Calculated properties

Ga2AlIn3As6 (space group P31m, #157) was studied in r²SCAN, where its transverse wave speed c_T in a polycrystalline solid equals 2.596 km/s and its Debye characteristic temperature from elastic data equals 291.9 K.
Within GGA-PBEsol, TiZr2SiO8 (space group Cmm2, #35) is found to have a lowest optical-branch frequency at the BZ center (negative for an imaginary mode) of -79.23 cm-1, an orientationally averaged electronic relative permittivity ε_r,∞ of 5.510 and a direction-averaged n(0) of 2.347.
In experiments on unstrained BaFeO3 (cubic perovskite, Pm-3m), the saturation moment per atom is 0.7 μB (powder, in a saturating field, magnetisation). cubic BaFeO3 (space group Pm-3m) (+1% biaxial strain in the (001) plane) was studied in r²SCAN, where its net magnetic moment μ equals 0.80 μB per atom.
Experimentally, unstrained In2O3 (cubic, Ia-3) has an electron mass of 0.3 m_e. Rh2O3(II)-type In2O3 (+4.5% shear deformation between [010] and [100]) was studied in GGA-PBE, where its electron band mass equals 0.13 mₑ.
VHf2N3 (space group P2/m, #10) was studied in GGA-PBEsol, where its E_form equals -1.68 eV atom⁻¹.
Within GGA-PBEsol, ZnCd7S8 (space group P3m1, #156) (under biaxial strain of +1.6% in the (11-20) plane, other dimensions fixed) (remark: doubtful) is found to have a strain energy E_s of 4.766 meV atom⁻¹.
MnCoSb2As2 (space group Pm) (at 16 GPa) was studied in LDA, where its net magnetic moment μ equals 0.10 μB per atom.
Al2NiCo (space group P2/m, #10) (biaxially strained by +0.75% in the (010) plane) was studied in GGA-PBEsol, where its a-axis length equals 4.198 Å, its b equals 2.677 Å, its c-axis lattice parameter equals 4.694 Å, its theoretical density equals 5.822 g/cm^3, its average nearest-neighbour interatomic distance equals 2.490 Å and its smallest first-neighbour distance of aluminum equals 2.490 Å.